Simulation summary

compound, symmetry, case, lab value, method, remark, result
cubic HoAgCdZn, No. 216, -, -, DFT (r2SCAN), -, mean atomic volume 19.7 Å3/atom
monoclinic ZrCl4, No. 12, -, ZrCl4 (P2/c): volume = 27.82 Å³/atom (diffraction), r2SCAN+rVV10, -, mean atomic volume 25.7 Å3/atom
orthorhombic Cs3BAs2, No. 71, -, -, r2SCAN+rVV10, -, net spin moment 0.00 Bohr magnetons per atom
WAs2Te2, P3m1, start: r²SCAN, -, G0W0 from r2SCAN, -, minimum direct G0W0 band gap (r2SCAN starting point) 1.31 eV; offset of the smallest direct gap above the band gap in G0W0 starting from r2SCAN 0.23 eV
trigonal Ir3Pt4Cu2, No. 164, -, -, r2SCAN+rVV10, -, formation energy per atom -0.06 eV per atom
tetragonal LaNbO4, No. 88, -, -, DFT (r2SCAN), with a line 86% as strong at 324 cm⁻¹, position of the strongest Raman peak between 120 and 400 cm⁻¹ 305 cm⁻¹
rhombohedral Sr2Pt, No. 166, -, -, DFT (PBEsol), -, density 5.58 g/cm³; DOS at the Fermi level 0.36 per eV per atom
cubic CaCuO3, No. 221, -, -, DFT (r2SCAN), -, rms Fermi velocity 4.42 10⁵ m/s